Computed values

When Cd2Be2SSe3 [#156] is calculated with DFT (PBEsol) (remark: doubtful), the mean high-frequency relative permittivity is 6.691 and the n_avg (long-wavelength limit, mean over directions) is 2.587.

When zinc metatitanate (ZnTiO3) [#36] (uniaxial [010] strain of +1.5%) is calculated with r2SCAN+D3(BJ), the mean high-frequency relative permittivity is 5.488 and the n_avg (long-wavelength limit, mean over directions) is 2.343.

When Sr2Ag2AsPO8 [#38] is calculated with r2SCAN meta-GGA, the mean high-frequency relative permittivity is 3.294 and the n_avg (long-wavelength limit, mean over directions) is 1.815.

We ran EV93 on Cs2SiAsP [#46] and found that its mean high-frequency relative permittivity is 5.292 and its n_avg (long-wavelength limit, mean over directions) is 2.300.

When K2AgSbO4 [#82] is calculated with r2SCAN meta-GGA (remark: doubtful), the mean high-frequency relative permittivity is 3.311 and the n_avg (long-wavelength limit, mean over directions) is 1.820.

We ran r2SCAN meta-GGA on In2GaAl2N5 [R3m] (remark: doubtful) and found that its mean high-frequency relative permittivity is 5.753 and its n_avg (long-wavelength limit, mean over directions) is 2.399.

We ran DFT-LDA on hexagonal delafossite ScCuO2 and found that its mean high-frequency relative permittivity is 6.031, its n_avg (long-wavelength limit, mean over directions) is 2.456 and its refractive index difference n_e − n_o is -0.147.

We ran r2SCAN+D3(BJ) on Sr2PdPtH8 [#12] and found that its mean high-frequency relative permittivity is 4.981 and its n_avg (long-wavelength limit, mean over directions) is 2.232.

When calcium pyrovanadate (Ca2V2O7) [#2] (biaxially strained by -1% in the (001) plane) is calculated with r2SCAN+D3(BJ)-ATM, the mean high-frequency relative permittivity is 3.802 and the n_avg (long-wavelength limit, mean over directions) is 1.950.

We ran r2SCAN meta-GGA on sodium hexachlorozirconate (Na2ZrCl6) [#87] and found that its mean high-frequency relative permittivity is 2.768, its n_avg (long-wavelength limit, mean over directions) is 1.664 and its refractive index difference n_e − n_o is 0.018.

When Sn3GeO8 [P-4m2] (-2% biaxial strain in the (110) plane) is calculated with N12, the mean high-frequency relative permittivity is 3.914 and the n_avg (long-wavelength limit, mean over directions) is 1.978.

We ran DFT-LDA on Sr2SiN2F2 [#164] and found that its mean high-frequency relative permittivity is 3.335 and its n_avg (long-wavelength limit, mean over directions) is 1.826.

When NaLa2NbO6 [#146] is calculated with DFT (PBEsol), the mean high-frequency relative permittivity is 4.602, the n_avg (long-wavelength limit, mean over directions) is 2.145 and the refractive index difference n_e − n_o is -0.061.

We ran DFT (PBEsol) on Be2Zn2Te3S [#6] (remark: doubtful) and found that its mean high-frequency relative permittivity is 7.931 and its n_avg (long-wavelength limit, mean over directions) is 2.816.

We ran r2SCAN+D3(BJ)-ATM on Zn6TiO8 [#225] and found that its mean high-frequency relative permittivity is 4.704, its n_avg (long-wavelength limit, mean over directions) is 2.169 and its refractive index difference n_e − n_o is 0.000.

When potassium sodium niobate (KNaNb2O6) [#6] (biaxially strained by -2.25% in the (001) plane) is calculated with r2SCAN+D3(BJ), the mean high-frequency relative permittivity is 4.688 and the n_avg (long-wavelength limit, mean over directions) is 2.165. In the lab, Na0.5K0.5NbO3 (alloy, Amm2) shows a refractive index of 2.247 (film, at 670 nm, in the basal plane, 298 K, waveguide refractometry). In the lab, unstrained KNaNb2O6 (alloy, Amm2) shows an electronic permittivity of 4.8 (99% dense, 295 K, oscillator fit to infrared reflectivity and THz spectra).